Crystal	Symmetry	System	experiment	Method	Cell volume per atom [Å3/atom]
HgZn3STe3	R3m	-	-	MACE-MPA-0 (machine-learned potential)	29.1
GaIn3P2Sb2	R3m, No. 160	(0001) biaxial strain, ε = +2.4%	-	rev-vdW-DF2	30.8
GaPtRhHf	I-4m2, No. 119	-	-	HSE06	15.7
ZnAgCa4	P4/mmm, No. 123	-	-	optB88-vdW	30.3
YSc2InN4	Cmmm	+0.5% biaxial strain in the (001) plane	-	HSE06	12.6
Pd3TeSe5	P3m1, No. 156	-	-	HSE06+D3(BJ)	19.2
TaSi3CGe3	R3m, No. 160	-	-	PBEsol	18.6
GaB3Sb2As2	Cm, No. 8	under uniaxial strain of +2% in the [010] direction	-	PET-OMAD-S (machine-learned potential)	17.9
Ru5Cu3	P-6m2	-	-	r2SCAN-L	13.3
HfSnSiGeO7	P1, No. 1	-	-	r²SCAN	13.1
MgAl2O4 spinel	Fd-3m	-	volume = 9.87 Å³/atom (diffraction)	PBEsol	9.5
AlBAs2	R3m, No. 160	-	-	CHGNet 0.3.0 (machine-learned potential)	18.1